Task: estimate the DFT (PBEsol) result for wolfram.
Answer: density 19.43 g/cm³, mean distance to the nearest neighbour 2.733 Å, lattice constant a 3.155 Å and mean distance from the W site to its 8 nearest neighbours 2.733 Å
Experimentally, W (Im-3m) has a density of 19.3 g/cm³ (bcc, wire) and a = 3.16 Å (bcc, 298 K).

Task: estimate the PET-MAD-S 1.6+D3(BJ) (machine-learned potential) result for beta-carborundum (ε_biax = -1% in the (001) plane).
Answer: energy relative to the unstrained cell 2.575 meV/atom and mean in-plane stress, positive in tension -4.094 GPa

Q: What does DFT (PBE) give for Sr3Co2Au6Sn3 (C2/m)?
A: The lattice constant a is 17.29 Å, the lattice constant b is 4.422 Å, the lattice constant c is 9.936 Å and the β of the conventional cell is 120.3 °.

Q: What does DFT-LDA give for GeSi2O6 (C2) ([001] axis strained uniaxially by +1.2%) (remark: doubtful)?
A: The hole mass (harmonic mean over directions) is 3.443 m_e.

Q: What does HSE06@PBE give for AlGaO3 (R32)?
A: The theoretical band gap is 5.5 eV.
Measurements on AlGaO3 (alloy, R-3c) find a band gap of 6.45 eV (film, XPS energy-loss onset).

Task: estimate the WC result for In2Al2N3P (Pmm2).
Answer: density of states within about 0.2 eV of the Fermi level 0.078 states/eV per atom

Q: What does DFT (PBEsol) give for GaInSc4N6 (Pm) (remark: doubtful)?
A: The static dielectric constant is 57.

Q: What does revTPSS give for C2/c clinoferrosilite (iron(II) metasilicate) (NSP calculation) (remark: doubtful: it includes the strain energy of another functional's geometry)?
A: The energy relative to the ferromagnetic start is 1182 meV per Fe atom.

Task: estimate the DFT (PBE) result for WTeMo2O12 (I4mm) ((001)-plane biaxial strain: +3%, cell clamped out of plane).
Answer: mean distance to the nearest neighbour 1.896 Å, shortest distance from Te to its first shell of neighbours 1.951 Å and longest distance from Te to its first shell of neighbours 1.976 Å

Task: estimate the PBE+D3(BJ) result for a nanosheet of PtSeTe (remark: doubtful).
Answer: work function 4.9 eV

Task: estimate the PET-OMat-S (machine-learned potential) result for Sn6Cu5Au (P-3m1) (ε_biax = +3% in the (10-10) plane).
Answer: volume 21 Å³ per atom

Q: What does DFT (PBE) give for Ga3P2Sb (I-4m2) (ε_biax = -4.5% in the (110) plane)?
A: The energy relative to the unstrained cell is 36.49 meV/atom and the mean in-plane stress, positive in tension is -5.838 GPa.

Q: What does DFT (PBEsol) give for AgNi (Cmmm)?
A: The density is 10.11 g/cm³, the mean distance to the nearest neighbour is 2.600 Å, the lattice constant a is 2.806 Å, the lattice constant b is 4.453 Å, the lattice constant c is 4.378 Å and the mean distance from the Ni site to its 10 nearest neighbours is 2.654 Å.

Q: What does PBE+D3(BJ) give for SnGeS3Se (P3m1)?
A: The lattice constant a is 3.579 Å, the lattice constant c is 11.69 Å, the density is 4.692 g/cm³ and the mean distance to the nearest neighbour is 2.532 Å.

Task: estimate the DFT-LDA result for Sb2Te2S (R3m).
Answer: theoretical band gap 0.4 eV

Q: What does optB88-vdW give for GeSnO4 (C2)?
A: The mean electron effective mass is 0.68 electron masses.